DFT results

| compound | space group | system | functional | remark | volume [Å³ per atom] | lab value |
|---|---|---|---|---|---|---|
| SrAl2PbO6 | R32 | - | DFT (PBE) | - | 11 | - |
| NiCoIn | P63/mmc | - | DFT (PBE) | - | 14 | - |
| TiTaRu2 | P4/mmm | +0.5% biaxial strain in the (001) plane | DFT (PBEsol) | - | 15 | - |
| Ba2SrTi3O9 | P3m1 | (001) in-plane biaxial strain of -1.5% | DFT (PBE) | doubtful: the cells may differ in a second way, such as a distortion that only some of them made, so their differences needn't come from the stated change | 13 | - |
| ZrSiGe2 | P-4m2 | - | r2SCAN meta-GGA | - | 25 | - |
| Rb2NaBiCl6 | P4/mmm | (001) in-plane biaxial strain of -1% | DFT-LDA | - | 30 | - |
| ScIn2GaO6 | R3 | (0001) in-plane biaxial strain of -1.5% | DFT (PBEsol) | - | 12 | - |
| HfZrO4 | C2/m | - | MACE-MPA-0 (machine-learned potential) | - | 11 | - |
| HfTa2CN2 | P3m1 | - | r2SCAN meta-GGA | - | 11 | - |
| Zr2Ni | I4/mcm | at a pressure of 4.5 GPa | PET-MAD-S 1.6 (machine-learned potential) | - | 18 | Zr2Ni (I4/mcm) at ambient pressure: volume 18.32 Å³/atom (diffraction) |
| Ni2OS | P-6m2 | at a pressure of 10 GPa | AM05 | - | 10 | - |
| K2BiNbO6 | Pmm2 | - | MACE-MPA-0 (machine-learned potential) | - | 15 | - |
| Ag3In | Cm | - | DFT (PBEsol) | - | 18 | Ag3In (Pm-3m): volume 17.79 Å³/atom (diffraction) |
| TaNb2B2 | P4/mbm | (001) in-plane biaxial strain of +4.5% | DFT (PBE) | - | 14 | - |
| ordered Na0.5Li0.5CrF4 | Immm | - | DFT (PBEsol) | - | 12 | - |
| PbAl2HfO6 | Imm2 | - | DFT (PBE) | - | 11 | - |
| CoNi2Fe2 | R3m | - | EAM (force field) | - | 11 | - |
| Zn2GaAl3O8 | Cm | -1% uniaxial strain along [001] | DFT (PBE) | - | 10 | - |
| Hf4WC5 | R-3m | +2.4% strain applied along the [0001] axis | DFT (PBE) | - | 12 | - |
| InAlPAs | Pmm2 | -1% uniaxial strain along [100] | PET-MAD-S 1.6 (machine-learned potential) | - | 24 | - |
| Mo4SeTe7 | P3m1 | +1% biaxial strain in the (0001) plane | DFT-LDA | - | 24 | - |
| Hf4AlN3 | P63/mmc | - | PET-MAD-S 1.6 (machine-learned potential) | - | 14 | - |
| TaCo3 | R-3m | - | DFT (PBEsol) | - | 12 | volume 12.21 Å³/atom (diffraction) |
| ordered Cd0.5Hg0.5Se0.5Te0.5 | Pmm2 | (001) in-plane biaxial strain of -3% | Stillinger-Weber (force field) | - | 30 | - |
| AgAsO2 | C2/m | - | AM05 | - | 15 | - |
| Si | - | - | DFT (PBE) | - | 20 | volume 20.02 Å³/atom (298 K, diffraction) |
| Ag2PdSn | P3m1 | at a pressure of 8 GPa | optB88-vdW | - | 18 | - |
| CaCdO2 | P4/mmm | - | DFT (PBEsol) | - | 13 | - |
| TiCr3Al2C2 | P3m1 | +1.2% strain applied along the [11-20] axis | PET-OMAD-S (machine-learned potential) | - | 11 | - |
| Si3CGe2 | P3m1 | (0001) in-plane biaxial strain of +0.75% | DFT (PBEsol) | - | 18 | - |
| TaNbIr2 | P4/mmm | +1.6% biaxial strain in the (001) plane | optB88-vdW | - | 16 | - |
| LiMgSb | P4/nmm | - | DFT (PBEsol) | - | 21 | - |